First-principles data

Q: What does r²SCAN give for CV2 (#164)?
A: The bulk resistivity at room temperature is 23 μΩ cm.

Task: estimate the GGA-PBEsol result for B2 CuPd (-1.2% biaxial strain in the (001) plane).
Answer: bulk resistivity at room temperature 4 μΩ cm
As measured, unstrained CuPd (Pm-3m) has a resistivity of 5.48 μΩ cm (polycrystal, 295 K, resistometry).

Q: What does GGA-PBEsol give for rock-salt YAs (Fm-3m)?
A: The bulk resistivity at room temperature is 20 μΩ cm.

Q: What does GGA-PBEsol give for titanium monoaluminide (TiAl) (#62)?
A: The bulk resistivity at room temperature is 55 μΩ cm.
In the lab, TiAl (P4/mmm) shows a resistivity of 31 μΩ cm (295 K).

Task: estimate the r²SCAN result for Al3Cu (#139).
Answer: bulk resistivity at room temperature 4 μΩ cm

Task: estimate the r²SCAN result for fcc aluminium (-1.5% biaxial strain in the (001) plane) (remark: doubtful: the k-mesh, or the interpolation on it, may be too coarse).
Answer: bulk resistivity at room temperature 2 μΩ cm
Measurements on unstrained Al (Fm-3m) find a resistivity of 2.8 μΩ cm (bulk).

Task: estimate the GGA-PBEsol result for HfN4Nb2Zr (#187) (on the lattice of HfTaNb2N4).
Answer: bulk resistivity at room temperature 21 μΩ cm

Q: What does r²SCAN give for fcc gold?
A: The bulk resistivity at room temperature is 3 μΩ cm.
As measured, it has a resistivity of 2.22 μΩ cm (fcc).

Task: estimate the GGA-PBEsol result for BaSn (Cmcm) (remark: doubtful).
Answer: bulk resistivity at room temperature 67 μΩ cm

Q: What does r²SCAN give for B1 yttrium monosulphide (+1.6% biaxial strain in the (001) plane)?
A: The bulk resistivity at room temperature is 34 μΩ cm.

Task: estimate the r²SCAN result for LiPt (P-6m2).
Answer: bulk resistivity at room temperature 4 μΩ cm

Q: What does GGA-PBEsol give for Hf2Pd (#139) (-0.5% biaxial strain in the (001) plane)?
A: The bulk resistivity at room temperature is 16 μΩ cm.

Q: What does r²SCAN give for NbZn2 (Fd-3m) (on the lattice of ZrZn2)?
A: The bulk resistivity at room temperature is 36 μΩ cm.

Q: What does r²SCAN give for C2HfTa (#164)?
A: The bulk resistivity at room temperature is 34 μΩ cm.

Q: What does GGA-PBEsol give for AgCuAl3 (P3m1)?
A: The bulk resistivity at room temperature is 12 μΩ cm.

Q: What does GGA-PBEsol give for β-MoB2 (R-3m)?
A: The bulk resistivity at room temperature is 9 μΩ cm.
Experiment gives MoB2 (hexagonal, P6/mmm) a resistivity of 45 μΩ cm.